First-principles data

Q: What does HSE06@PBE give for a sheet of SnBiSbTe4 (+1% biaxial strain in its plane)?
A: The computed min. direct gap is 1.093 eV.

Task: estimate the rev-vdW-DF2 result for ScInPI (P4mm, no. 99) (at 3 GPa).
Answer: D_calc 5.605 g/cc, average nearest-neighbor distance 2.927 angstrom, shortest bond length from I to its first coordination sphere 3.198 angstrom, d_max from I to its first coordination shell 3.198 angstrom and change in cell volume -21.51 %

Task: estimate the PET-OMat-S (machine-learned potential) result for Au₇Fe (I4/mmm, no. 139).
Answer: GH 13.99 GPa, Young's modulus (Voigt–Reuss–Hill average) 40.58 GPa, isotropic Poisson ratio (VRH) 0.450, isotropic aggregate VP 3.006 km/s, S-wave velocity of the polycrystalline material 0.905 km/s and Debye temperature (elastic) 118.4 K

Q: What does DFT-PBE give for TbMn2Cu2Al8 (C2/m)?
A: The cell parameter a is 10.10 angstrom, the lattice parameter b is 8.810 angstrom, the c lattice constant is 5.155 angstrom and the interaxial angle β in the conventional cell is 120.1 degrees.

Q: What does DFT-PBE give for Ge₃Si₃N₈ (Imm2, no. 44) (-1.5% uniaxial strain along [100])?
A: The computed electronic band gap is 2.18 eV.

Task: estimate the LDA+SOC result for Ba2Si3Ge (Imm2) (+3% uniaxial strain along [010]).
Answer: density of states N(E) averaged over approximately EF ± 0.2 eV 0.329 states/eV per atom

Task: estimate the DFT (r2SCAN) result for B2 CdSr (remark: without LO-TO splitting).
Answer: highest phonon wavenumber at q = 0 (without LO–TO splitting) 103 cm-1

Q: What does PET-OMat-S (machine-learned potential) give for CsCl-type ruthenium monosilicide (Pm3̄m, no. 221) (-1% biaxial strain in the (001) plane) (remark: without LO-TO splitting)?
A: The highest phonon wavenumber at q = 0 (without LO–TO splitting) is 246 cm-1.

Q: What does GLLB-SC give for Ta2O5 (Pmmn)?
A: The electron effective mass m* is 0.56 m_e.

Task: estimate the GW (G₀W₀@PBE) result for MoSSe (P3̄m1, no. 164) (remark: doubtful).
Answer: computed min. direct gap 2.173 eV

Q: What does DFT-PBEsol give for indium gallium zinc oxide (R3m, no. 160) (-0.5% uniaxial strain along [11-20])?
A: The cell parameter a is 3.319 angstrom, the c lattice constant is 25.84 angstrom, the D_calc is 6.369 g/cc, the average nearest-neighbor distance is 1.984 angstrom, the shortest bond length from Zn to its first coordination sphere is 1.971 angstrom and the d_max from Zn to its first coordination shell is 1.995 angstrom.
As measured, InGaZnO4 (amorphous) has a density of 5.9 g/cm³ (film, X-ray reflectivity).

Task: estimate the DFT (r2SCAN) result for La₂Na₂Si₃O₁₀ (I4/mmm, no. 139).
Answer: D_calc 5.162 g/cc, average nearest-neighbor distance 1.892 angstrom, cell parameter a 3.527 angstrom, c lattice constant 29.37 angstrom and mean first-shell distance at the Si site 1.780 angstrom

Q: What does DFT-PBE give for Zn₂SeTe (P3m1, no. 156)?
A: The bulk modulus K is 49 GPa.

Task: estimate the hybrid DFT (HSE06) result for GaAl5N6 (P3m1).
Answer: computed electronic band gap 4.83 eV

Task: estimate the GW (G₀W₀@PBE) result for scandium orthotantalate (P4̄m2, no. 115).
Answer: computed electronic band gap 4.05 eV

Q: What does DFT-PBE give for Cd₂CaP₂ (P3̄m1, no. 164) (at 6 GPa)?
A: The computed min. direct gap is 1.094 eV.
When Cd2CaP2 (P-3m1) at ambient pressure is measured, the band gap is 1.58 eV (powder, photoluminescence).

Task: estimate the HSE06@PBE result for Al3P2As (P3m1) (+0.5% uniaxial strain along [0001]).
Answer: computed min. direct gap 2.575 eV

Task: estimate the DFT (r2SCAN) result for a nanosheet of GaIn₃S₄ (+1% biaxial strain in its plane).
Answer: electron effective mass m* 0.26 m_e

Task: estimate the PET-OMat-S (machine-learned potential) result for In₆Au₆Zr₃Hf (I4̄2m, no. 121) (-1.6% biaxial strain in the (001) plane).
Answer: volume 20.3 Å³ per atom

Q: What does DFT (r2SCAN) give for ZnMgSe₂ (P3m1, no. 156)?
A: The computed electronic band gap is 2.24 eV.

Q: What does EDIP (force field) give for wurtzite carborundum (-1% uniaxial strain along [11-20])?
A: The volume is 10.3 Å³ per atom.
When unstrained SiC (P63mc) is measured, the volume is 10.34 Å³/atom (diffraction).

Q: What does DFT (r2SCAN) give for rock salt scandium monoantimonide?
A: The volume is 25.5 Å³ per atom.
Measurements on ScSb (Fm-3m) find a volume of 25.05 Å³/atom (diffraction).

Task: estimate the HSE03 result for SnPbSSe (P2₁/m, no. 11) (remark: doubtful: the step to a band edge, which was taken from another method's bands, may not hold here).
Answer: computed electronic band gap 0.00 eV

Task: estimate the DFT-PBE result for Hf₂PbSrO₆ (Pmm2, no. 25) (-3% biaxial strain in the (001) plane).
Answer: average of the two in-plane principal stresses (tension taken as positive) -6.877 GPa

Task: estimate the PET-OMat-S+D3(BJ) (machine-learned potential) result for α-lithium aluminium oxide (-1% uniaxial strain along [0001]).
Answer: volume 7.9 Å³ per atom
In the lab, unstrained LiAlO2 (P41212) shows a volume of 10.43 Å³/atom (345 K, diffraction).

Task: estimate the DFT-PBEsol result for sphalerite-type cadmium(II) telluride.
Answer: heat of formation -0.38 eV atom⁻¹
Measurements on CdTe (F-43m) find a formation enthalpy of -100.8 kJ/mol (cubic, 298 K).

Q: What does PET-OMat-S (machine-learned potential) give for In2PtBi2 (C2/c) (remark: without LO-TO splitting)?
A: The highest phonon wavenumber at q = 0 (without LO–TO splitting) is 128 cm-1.

Q: What does DFT (r2SCAN) give for Hg₂Li₃SbO₆ (C2/m, no. 12)?
A: The directionally averaged hole effective mass (harmonic mean) is 1.216 m_e.

Task: estimate the DFT-PBE result for Zr₂Hf₃C₄N (R3m, no. 160).
Answer: density of states N(E) averaged over approximately EF ± 0.2 eV 0.159 states/eV per atom

Q: What does DFT-PBEsol give for SnTiBiLiO₆ (R3, no. 146) (+1.5% uniaxial strain along [11-20])?
A: The strain-induced change in total energy is 0.936 meV/atom and the uniaxial normal stress (compression negative) is 1.321 GPa.

Task: estimate the PBE+SOC result for CdMgTe₂ (P3m1, no. 156) (-0.75% biaxial strain in the (0001) plane).
Answer: directionally averaged hole effective mass (harmonic mean) 0.253 m_e

Task: estimate the non-SCC DFTB+LJ (tight binding) result for a nanosheet of moly disulfide (+1% biaxial strain in its plane).
Answer: computed electronic band gap 1.04 eV